{"compound": "Ni7Al", "space_group": "I4/mmm", "method": "GGA-PBEsol", "mean atomic volume [Å³/atom]": 10.6}
{"compound": "CeIrGe3", "space_group": "I4mm", "method": "GGA-PBEsol", "mean atomic volume [Å³/atom]": 19.0}
{"compound": "LiLa₂TaO₆", "space_group": "R3̄", "method": "GGA-PBEsol", "mean atomic volume [Å³/atom]": 12.4}
{"compound": "Sr₃IrC₃P₂N", "space_group": "Pm", "method": "PET-OMat-S (machine-learned potential)", "mean atomic volume [Å³/atom]": 21.9}
{"compound": "ordered W₀.₅Mo₀.₅SSe", "space_group": "Pmc2₁", "method": "rev-vdW-DF2", "mean atomic volume [Å³/atom]": 19.4}
{"compound": "CaHgO₂", "space_group": "R3̄m", "method": "GGA-PBEsol", "mean atomic volume [Å³/atom]": 17.0}
{"compound": "KYSiS₄", "space_group": "P2₁", "method": "GGA-PBEsol", "mean atomic volume [Å³/atom]": 24.0}
{"compound": "ordered Al₀.₆₂₅Ga₀.₃₇₅P₀.₅As₀.₅", "space_group": "Cm", "method": "HSE06", "mean atomic volume [Å³/atom]": 22.2}
{"compound": "Sr₂Ca₃Zn₂", "space_group": "C2/m", "method": "GGA-PBEsol", "mean atomic volume [Å³/atom]": 34.7}
{"compound": "MgPrGa", "space_group": "P6̄2m", "method": "PET-OMat-S (machine-learned potential)", "mean atomic volume [Å³/atom]": 24.8, "expt.": "volume 24.39 Å³/atom (diffraction)"}
{"compound": "ordered Hf₀.₇₅Ti₀.₂₅TaSi", "space_group": "Amm2", "method": "r²SCAN", "mean atomic volume [Å³/atom]": 17.4}
{"compound": "LuS₂", "space_group": "P2₁/c", "method": "GGA-PBEsol", "mean atomic volume [Å³/atom]": 18.4}
{"compound": "Ga2AlAsP2", "space_group": "C2", "method": "SevenNet-0 (machine-learned potential)", "mean atomic volume [Å³/atom]": 17.4}
{"compound": "Nb₁₀Mo", "space_group": "C2/m", "method": "GGA-PBEsol", "mean atomic volume [Å³/atom]": 17.3}
{"compound": "NiAu3", "space_group": "P4/mmm", "method": "r²SCAN", "mean atomic volume [Å³/atom]": 15.7}
{"compound": "Mg₄La₅Al", "space_group": "P4/mmm", "method": "GGA-PBEsol", "mean atomic volume [Å³/atom]": 29.1}
{"compound": "Li3NdBi2", "space_group": "P-3m1", "method": "GGA-PBEsol", "mean atomic volume [Å³/atom]": 23.0, "expt.": "volume 23.26 Å³/atom (200 K, diffraction)"}
{"compound": "aluminum vanadate", "space_group": "Fd3̄m", "method": "HSE06", "mean atomic volume [Å³/atom]": 10.9}
{"compound": "calcium tungstate", "space_group": "P2/c", "method": "r²SCAN", "mean atomic volume [Å³/atom]": 12.9, "expt.": "CaWO4 (I41/a): volume 13.03 Å³/atom (diffraction)"}
{"compound": "barite-type strontium sulfate", "method": "r²SCAN", "mean atomic volume [Å³/atom]": 12.8, "expt.": "volume 12.79 Å³/atom (diffraction)"}
{"compound": "NbWOs₆", "space_group": "P3̄m1", "method": "MACE-MPA-0 (machine-learned potential)", "mean atomic volume [Å³/atom]": 15.0}
{"compound": "AuAg₅Zn₆", "space_group": "Cmmm", "method": "r²SCAN", "mean atomic volume [Å³/atom]": 15.5}
{"compound": "BaPd₂GeAs", "space_group": "I4/mmm", "method": "r2SCAN+rVV10", "mean atomic volume [Å³/atom]": 20.7}
{"compound": "Cs₄MgP₂", "space_group": "R3̄m", "method": "PET-OMAD-S+D3(BJ) (machine-learned potential)", "mean atomic volume [Å³/atom]": 41.0}